TASK run on ZnRbP (P4/nmm) finished: calculated band gap = 0.93 eV
r²SCAN run on FeCo2 (C2/c) finished: calculated band gap = 0.00 eV
HSE run on MnPtTe4 (P2/m) (remark: not the ground state) finished: calculated band gap = 0.00 eV
r2SCAN+D3(BJ)+SOC run on Sb3AlSe2S2Te2 (Cm) finished: calculated band gap = 0.79 eV
DFT-LDA run on Ag2Hf (P6/mmm) finished: calculated band gap = 0.00 eV
HSE run on Co4NbTa3Ge4 (P-43m), -0.5% strain applied along the [110] axis finished: calculated band gap = 1.74 eV
HSE run on In4CuRh3 (P4/mmm) finished: calculated band gap = 0.00 eV
HSE run on NbTiZr4N6 (P3m1) finished: calculated band gap = 0.00 eV
r2SCAN+SOC run on Pt3Ag2 (P-3m1) finished: calculated band gap = 0.00 eV
HSE run on RaNa4P2 (R-3m), -3% [1-100] uniaxial strain, lateral dimensions fixed finished: calculated band gap = 1.38 eV
HSE run on AlIn4As5 (I-4) finished: calculated band gap = 0.86 eV
HSEsol run on InAg2BSe4 (I-4) finished: calculated band gap = 1.41 eV
DD-r2SCANH run on Y2In2Se3S3 (Cm) finished: calculated band gap = 2.01 eV
MS0 run on GaZnHfSc (P4mm) finished: calculated band gap = 0.00 eV
r2SCAN+D3(BJ)-ATM run on InGa2Al3As6 (P3m1) finished: calculated band gap = 1.02 eV
HISS run on In4Ag2Ti (P4/mmm) finished: calculated band gap = 0.00 eV
GGA-PBEsol run on ZnTe (P6_3mc) finished: calculated band gap = 1.25 eV; vs experimental value: ZnTe (F-43m): band gap 2.26 eV
HSE run on V4Rh4Ga2BiSb (I-4), on the lattice of Nb4Rh4Ga2BiSb finished: calculated band gap = 1.17 eV
HSE run on Ga3AlNAs3 (Pmm2) finished: calculated band gap = 0.63 eV
HISS+SOC run on GaIn3SeS3 (Pm), -3% equibiaxial strain in (001) finished: calculated band gap = 2.83 eV
TPSS run on CdMgS2 (P-4m2), -2.4% equibiaxial strain in (001) finished: calculated band gap = 2.22 eV
PBEsol+DMFT run on TiHf2N3 (I4/mmm) finished: calculated band gap = 0.00 eV
HSE run on Ge2SSe2Te (P3m1) finished: calculated band gap = 0.00 eV
r²SCAN run on InNbO4 (P2/c) finished: calculated band gap = 3.75 eV
DFT-LDA run on InY2SbO7 (Ama2) finished: calculated band gap = 2.69 eV; vs experimental value: InY2SbO7 (pyrochlore, Fd-3m): optical gap 2.62 eV
HSE run on LuNiGa (P-6m2) finished: calculated band gap = 0.00 eV
GGA-PBEsol run on Al3Cu4 (Immm) finished: calculated band gap = 0.00 eV; vs experimental value: Al3Cu4 (monoclinic): band gap 0 eV (metallic, no gap)
HSE run on FeMnO2 (P4/mmm) finished: calculated band gap = 0.00 eV
HSE run on HfNiP (P-6m2), +2.4% biaxial strain in the (0001) plane, other dimensions held finished: calculated band gap = 0.00 eV
TASK run on ZnRh2Ba2 (R-3m), -1.6% equibiaxial strain in (0001) finished: calculated band gap = 0.00 eV
DFT-LDA run on YFrSe2 (R-3m), +1.6% strain applied along the [11-20] axis finished: calculated band gap = 1.65 eV
GGA-PBEsol run on Nb4C3 (C2/m) finished: calculated band gap = 0.00 eV